Calculated properties

MgCd2BeTe4 (Pm) by r²SCAN+D4 => static relative permittivity 9.2
In2Al5Sb4As3 (R3m), 3 GPa by r²SCAN+D4 => mean atomic volume 26.6 Å³ per atom
Mo2Cr3Fe (R-3m), +3% uniaxial strain along [11-20], other dimensions held by r2SCAN meta-GGA (remark: without LO-TO splitting) => maximum zone-center phonon frequency (no LO-TO splitting) 352 1/cm
hexagonal Co3N, (11-20)-plane biaxial strain: -2.25%, cell clamped out of plane by DFT (PBEsol) => magnetic moment per atom 0.54 μB per atom
CdGaBiSe (R3m) by DFT (PBEsol) => mean atomic volume 29.9 Å³ per atom
SrCaAuGa (R3m), at the lattice parameters of SrCaRhGa by r2SCAN meta-GGA => phonon resistivity ρ_ph perpendicular to c at T = 300 K 38.90 μΩ·cm, phonon contribution to the c-axis resistivity at 300 K 93.42 μΩ·cm, electron-phonon mass enhancement parameter λ 0.677, electronic MFP λ_e (T = 300 K) 3.689 nm
Ga5AlP4As2 (P3m1), -1% uniaxial strain along [11-20] by DFT-LDA => energy relative to the unstrained structure 0.824 meV/atom, tension-positive uniaxial stress -1.287 GPa
SiTe (Cmc21), -3% biaxial strain in the (010) plane by rev-vdW-DF2 => energy relative to the unstrained structure 14.64 meV/atom, average in-plane stress (σ_xx + σ_yy)/2 (tensile > 0) -2.882 GPa
Ta3Te (Pm-3n) by r²SCAN-L => mean atomic volume 18.5 Å³ per atom
Li2Cd2PSb (R3m) by DFT-LDA => E_form -0.37 eV/atom
CuAuGaBO4 (I-4) by PBEsol+D3(BJ) => calculated E_gap 0.00 eV
PtNi2Cu3 (P-6m2) by r2SCAN meta-GGA => unit-cell edge length a 2.585 angstrom, c 12.46 angstrom, mass per unit volume 11.59 g/cm^3, mean NN distance 2.501 angstrom
wurtzite InAs (P63mc), +2% uniaxial strain along [11-20] by DFT (PBEsol) => mean atomic volume 28.3 Å³ per atom [lab value: unstrained InAs (F-43m): volume 27.79 Å³/atom (diffraction)]
MoAl2 (Cmmm) by HSE06 hybrid DFT => K_0 154 GPa
MgCd4O5 (I4/m) by HSE06 hybrid DFT => wavenumber of the lowest-lying optical phonon at the Brillouin zone centre (negative if imaginary) 80.80 1/cm
PbHg4S4Se (R3m), at the lattice parameters of CdHg4S4Se by EV93 => calculated smallest direct gap 0.629 eV
KLaO2 (P6_3/mmc) by DFT-LDA (remark: doubtful) => m_h* (harmonic average over directions) 1.748 m₀
ZnAl4Si (I4_1/amd) by SevenNet-0 (machine-learned potential) (remark: without LO-TO splitting) => maximum zone-center phonon frequency (no LO-TO splitting) 291 1/cm
Ti2NiGa (P4/mmm) by r2SCAN meta-GGA => mass per unit volume 6.510 g/cm^3, mean NN distance 2.649 angstrom, unit-cell edge length a 2.781 angstrom, c 7.394 angstrom, average nearest-neighbor distance at the 14-coordinate Ti site 2.863 angstrom
FeCo2Ga (Fm-3m), under uniaxial strain of -1.5% in the [111] direction by r2SCAN meta-GGA => mean atomic volume 11.3 Å³ per atom [lab value: unstrained FeCo2Ga (Fm-3m): volume 11.80 Å³/atom (diffraction)]
Ca2LaTaO6 (R-3) by DFT (PBEsol) => mean atomic volume 14.2 Å³ per atom
TiCr5 (C2/m) by DFT (PBEsol) => mean atomic volume 11.8 Å³ per atom
Sr2SiGeO6 (P2_1) by PBE0 => calculated E_gap 6.47 eV
In3Al2As2Sb3 (Imm2) by HISS+SOC => calculated smallest direct gap 0.858 eV
Nb2MoW (Imm2) by PET-MAD-S 1.6 (machine-learned potential) => mean atomic volume 16.8 Å³ per atom
YScSe2O6F2 (Pm) by r2SCAN meta-GGA => wavenumber of the lowest-lying optical phonon at the Brillouin zone centre (negative if imaginary) 54.72 1/cm, ε_∞ (isotropic average) 3.046, long-wavelength refractive index n_∞ averaged over polarisation directions 1.745
NaCa2SbO (P4/mmm) by HSE06 hybrid DFT => E_form -1.72 eV/atom
BaHN (Pnma) by PET-MAD-S 1.6 (machine-learned potential) => G_Hill 25.02 GPa, aggregate Young's modulus Y (VRH) 58.41 GPa, VRH Poisson's ratio 0.168, longitudinal sound velocity v_l (polycrystalline) 3.614 km/s, transverse sound velocity v_t of the polycrystalline aggregate 2.284 km/s, Debye characteristic temperature from elastic data 287.7 K
Hf3TaN (Pm-3m) by HISS+SOC => calculated E_gap 0.00 eV
AlLaZnIn2 (I4mm) by DFT (PBEsol) => average DOS within approximately ±0.2 eV of the Fermi level 0.298 states/eV per atom, G_Hill 35.03 GPa, aggregate Young's modulus Y (VRH) 89.66 GPa, elastic stiffness c11 96.42 GPa, elastic stiffness c12 45.32 GPa, elastic stiffness c13 53.50 GPa
Cd7Se5Te2 (R3m) by Stillinger-Weber (force field) => elastic stiffness c44 24.87 GPa, VRH Poisson's ratio 0.272, longitudinal sound velocity v_l (polycrystalline) 3.813 km/s, transverse sound velocity v_t of the polycrystalline aggregate 2.134 km/s, Debye characteristic temperature from elastic data 229.1 K
Mg2CdZnS4 (P-42m) by DFT (PBEsol) => K_0 64 GPa